Nb2MnFeIr2Al2 (P-4m2), +0.75% biaxial strain in the (001) plane by HSE06 => electronic density of states near the Fermi level (within about 0.2 eV) 0.129 states/eV per atom, spin polarisation of the electronic states near the Fermi level 81.66 %, largest local magnetic moment (spin contribution) 1.928 Bohr magnetons
LaCoGe (P4/nmm), -2.25% biaxial strain in the (001) plane, other dimensions held by mBEEF => theoretical band-gap energy 0.0 eV
Cr3Sn (Pm-3n) by PBEsol => polycrystalline Poisson's ratio ν (Hill average) 0.306, longitudinal wave speed c_L in a polycrystal 6.355 km s⁻¹, transverse sound velocity v_t of the polycrystalline aggregate 3.361 km s⁻¹, elastic Debye temperature θ_D 472.8 K
Mn2B2Ge (Cmmm) by LDA => electronic density of states near the Fermi level (within about 0.2 eV) 0.781 states/eV per atom, spin polarisation of the electronic states near the Fermi level 18.92 %, largest local magnetic moment (spin contribution) 0.456 Bohr magnetons
WMo2NbO8 (P2/m) by r2SCAN => Nb-site bond length averaged over the 6 nearest neighbours 2.044 angstrom
SrTaH7 (P21/m) by HSE06 => volume 10 Å³/atom
Mg2GeO4 (I-42d), +3% biaxial strain in the (001) plane, other dimensions held by PBEsol => theoretical min. direct gap 3.004 eV [experiment: Mg2GeO4 (spinel, Fd-3m): optical gap 5.1 eV (film, spectroscopic ellipsometry)]
Sr2Au10AlGa (P-4m2), uniaxially strained by -2% along [001] by PET-OMat-S (machine-learned potential) => elastic strain energy 2.956 meV per atom, σ (uniaxial, tension positive) -2.333 GPa
KMgBiI6 (P312) by r2SCANh => theoretical min. direct gap 3.740 eV
FeCu3C6N6 (P-31m) by MACE-MPA-0 (machine-learned potential) (remark: without LO-TO splitting) => top zone-centre optical mode 2173 cm-1
Sr2ZnO3 (P-3m1) by HSE06 => CBM effective mass 0.34 m0
Y4Ni2ZnGa (R-3m) by HSEsol => electronic density of states near the Fermi level (within about 0.2 eV) 0.532 states/eV per atom
AgCu4Sn (F-43m) by HSE12s => electronic density of states near the Fermi level (within about 0.2 eV) 0.323 states/eV per atom
Cu2CdIn2Se5 (Cm) by HSE06 => theoretical min. direct gap 0.625 eV, hole effective mass (harmonic mean over directions) 0.273 m0
LiVPtZn (F-43m) by r2SCAN+rVV10 => volume 13 Å³/atom
UBi2 (P4/nmm) by r2SCAN (remark: not the ground state) => total magnetic moment per atom 0.8 Bohr magnetons per atom
Co4Ga3Ge (P4/mmm), at 10 GPa by r2SCAN => total magnetic moment per atom 0.3 Bohr magnetons per atom
MgFePd6 (P4/mmm) by PET-OMat-S (machine-learned potential) => frequency of the lowest Γ-point optical mode (negative values denote imaginary frequencies) 93.32 cm-1
FeIrCuZn (F-43m) by v2-sregTM (remark: doubtful: the average over energy may be far from the value at the Fermi level itself, and can even change the other way) => electronic density of states near the Fermi level (within about 0.2 eV) 0.688 states/eV per atom
ReFe2Si3 (Cmmm) by r2SCAN (remark: doubtful; without LO-TO splitting) => top zone-centre optical mode 435 cm-1
TiVGe4 (F222) by optB88-vdW => theoretical band-gap energy 0.0 eV
LaZnNb2O7Cl (P4/mmm) by PET-OMat-S (machine-learned potential) => volume 15 Å³/atom
C14H8S2 (P21/c) by PBEsol+D3 => theoretical min. direct gap 2.632 eV [experiment: optical gap 3.25 eV (powder, absorption edge in diffuse reflectance)]
AgCuS (Ima2) by r2SCAN+D3(BJ) => ΔH_f -0.1 eV/atom
FeIr4Mg3 (P4/mmm) by r2SCAN => ΔH_f -0.3 eV/atom
Mn5Ru (P-62m) by MS-B86bl => volume 11 Å³/atom
CePt4In (F-43m) by OFR2 => electronic density of states near the Fermi level (within about 0.2 eV) 0.836 states/eV per atom
Mn3PtN (P-4m2) by HSE06 (remark: doubtful: it includes the strain energy of another functional's geometry) => ΔH_f -0.4 eV/atom
HfZr4CN4 (R3m) by MACE-MPA-0 (machine-learned potential) => elastic stiffness c44 165.9 GPa, polycrystalline Poisson's ratio ν (Hill average) 0.260, longitudinal wave speed c_L in a polycrystal 7.441 km s⁻¹, transverse sound velocity v_t of the polycrystalline aggregate 4.237 km s⁻¹, elastic Debye temperature θ_D 607.8 K
V2S5 (P21/m) by rev-vdW-DF2 => electronic density of states near the Fermi level (within about 0.4 eV) 0.254 states/eV per atom
AuS (C2/m) by r2SCAN+D3(BJ) => ΔH_f -0.2 eV/atom
USn3 (P4/mmm), +4.5% biaxial strain parallel to (110) by SevenNet-0 (machine-learned potential) => elastic strain energy 28.98 meV per atom, avg. in-plane stress (+ = tension) 4.265 GPa